{"formula": "alpha-GeTe", "sg": "R3m", "case": "-1% biaxial strain in the (0001) plane", "xc": "DFT-PBEsol", "shear modulus (Hill average) [GPa]": 34.85, "Young's modulus (Hill average) [GPa]": 83.38, "elastic constant C11 [GPa]": 110.7, "elastic constant C12 [GPa]": 21.74, "elastic constant C13 [GPa]": 26.92, "experiment": "unstrained GeTe (R3m): shear modulus 23.4 GPa (ultrasonic pulse-echo time of flight); unstrained GeTe (rhombohedral, R3m): Young's modulus 58.5 GPa (ceramic, 300 K, derived from ultrasonic sound velocities)"}